How well do first-principles methods describe K2InCl5·H2O (Pnma)?

Volume
- lab: 22.60 Å³/atom (diffraction)
- calculated, DFT (r2SCAN): 22.94 Å³/atom